Formula	Symmetry	System	Functional	Remark	Highest zone-center phonon [cm⁻¹]	experimental value
orthorhombic SrLuAgSe3	Cmcm	-	SevenNet-0 (machine-learned potential)	without LO-TO splitting	170	-
cubic CuPd2In	Fm-3m	-	HISS	without LO-TO splitting	185	-
tetragonal LaZrPd2	P4/mmm	-	DFT (PBEsol)	without LO-TO splitting	178	-
tetragonal ordered Zn2AsI0.5Br0.5	I-4	-	DFT (r2SCAN)	without LO-TO splitting	297	-
AlB5P5As	Pm	-	DFT (PBEsol)	without LO-TO splitting	753	-
monoclinic In2C3N6	C2/m	[100] axis strained uniaxially by -3%	hybrid DFT (HSE06)	without LO-TO splitting	2185	-
LaZrCo2Si2	P-3m1	-2% biaxial strain in the (0001) plane	DFT (PBEsol)	without LO-TO splitting	356	-
WC-type molybdenum phosphide	-	shear strain of +3% between the [0001] and [11-20] directions	PET-MAD-S 1.6 (machine-learned potential)	without LO-TO splitting	386	unstrained MoP (P-6m2): highest zone-centre phonon = 409 cm⁻¹ (single crystal, Raman at room temperature)
hexagonal TiSe (titanium monoselenide)	P6_3/mmc	[0001] axis strained uniaxially by +0.5%	PET-OMAD-S (machine-learned potential)	without LO-TO splitting	281	-
β-tungsten monoboride	Cmcm	[001] axis strained uniaxially by -0.5%	PET-MAD-S 1.6 (machine-learned potential)	without LO-TO splitting	667	-
hexagonal ordered Cs0.5Na0.5YSe2	P-6m2	-	DFT (PBEsol)	without LO-TO splitting	230	-
YHfIr2	P4/mmm	-	DFT (PBEsol)	without LO-TO splitting	196	-
rhombohedral Pb3SnSe3Te	R3m	-1% isotropic strain within the (0001) plane	DFT (r2SCAN)	without LO-TO splitting	154	-
monoclinic Sc2AlN3	C2/m	-	DFT (r2SCAN)	without LO-TO splitting	765	-
L12 TaCo3	Pm-3m	+0.75% isotropic strain within the (001) plane	EAM (force field)	without LO-TO splitting	284	-
tetragonal Co4Al3Ge	P4/mmm	-3% isotropic strain within the (001) plane	HISS	doubtful: the cells may be in different spin or electronic states, so their differences needn't come from the stated change; without LO-TO splitting	378	-
orthorhombic ordered AlP0.2As0.4Sb0.4	Imm2	-	DFT (PBEsol)	without LO-TO splitting	399	-
monoclinic Ba2LaNbO6	C2/m	[010] axis strained uniaxially by +1%	r2SCAN+D3(BJ)	without LO-TO splitting	768	-
Ge3SiC4	Pm	-	DFT (PBEsol)	without LO-TO splitting	1082	-
tetragonal AuFeI4	I-4	-	AM05	not the ground state; without LO-TO splitting	238	-
Cs2NbOF5	I4mm	-	DFT (r2SCAN)	without LO-TO splitting	891	-
rhombohedral ordered InP0.2As0.6Sb0.2	R3m	-	PET-OMat-S+D3(BJ) (machine-learned potential)	without LO-TO splitting	302	-
cubic Hf3In	Pm-3n	at 6 GPa	SG4	without LO-TO splitting	218	-
cubic MnCo2Ge	Fm-3m	at 5 GPa	hybrid DFT (HSE06)	without LO-TO splitting	293	-